Simulation summary

formula & space group & method & remark & highest phonon wavenumber at q = 0 (without LO–TO splitting) [cm^-1] & lab value \\
\hline
InTaO4 & F-43m & vdW-DF2 & without LO-TO splitting & 951 & InTaO4 (P2/c): highest zone-centre phonon 829 cm⁻¹ (powder, Raman scattering) \\